GaAlS3 in Cmc21 by MACE-MPA-0+D3(BJ) (machine-learned potential) → mean atomic volume 19 Å^3/atom
trigonal IrNiPt in P3m1 by vdW-DF-C09 → net magnetic moment μ 0.2 μB per atom
Sr2VO4 in I4/mmm, on the lattice of Sr2SiO4 by HSE06 hybrid DFT → calculated electronic band gap 0.0 eV; vs observed: Sr2VO4 (I4/mmm): band gap 0.2 eV (film, optical conductivity)
ZrPt4S7Se3 in P3m1, +0.8% biaxial strain in the (0001) plane by HSE06 hybrid DFT → calculated electronic band gap 0.2 eV
MoTe2, sheet by rSCAN → N(E) within ~0.2 eV of E_F 0.160 states/eV per atom
monoclinic AlGa₄In₃P₈ in Pm, sheared by +6.75% between the [100] and [010] axes by HSE06@PBE → calculated E_g^dir 1.639 eV
hexagonal C₂SeTeTi₄ in P6̄m2 by SevenNet-l3i5 (machine-learned potential) → mean atomic volume 15 Å^3/atom
orthorhombic Ca₃Sr₃Zn₂ in Pmma by WC → N(E) within ~0.4 eV of E_F 0.882 states/eV per atom
monoclinic GeSc₄Se₃ in P2/c, -2% biaxial strain parallel to (001) by PET-MAD-S 1.6 (machine-learned potential) → E_strained − E_unstrained 7.370 meV per atom, average in-plane stress (σ_xx + σ_yy)/2 (tensile > 0) -2.856 GPa
TaMoO5 in Pmma by PET-MAD-S 1.6 (machine-learned potential) → mean atomic volume 12 Å^3/atom
chalcopyrite zinc tin antimonide, [100] axis strained uniaxially by +1.5% by r2SCAN+SOC → mean atomic volume 32 Å^3/atom
orthorhombic AgAl₄Cu₂ in Cmmm by PET-OMat-S (machine-learned potential) → E_f -0.1 eV/atom
orthorhombic Cl₂CrO₂Tl in Pmm2, ferromagnetic (100) sheets with alternating magnetization by r2SCAN+rVV10 → ρ_calc 5.482 g/cm^3, average distance from each atom to its closest neighbor 2.196 Å
orthorhombic Cd₃HgS₄ in Amm2, -1.5% biaxial strain parallel to (010) by DFT-LDA → calculated E_g^dir 0.915 eV
rhombohedral HgK₂P₂Rb₂ in R3̄m by PBEsol+D3 → mean atomic volume 35 Å^3/atom
tetragonal Cu₂GaS₄V in I4̄ by r2SCAN meta-GGA → effective mass of electrons 1.75 m_0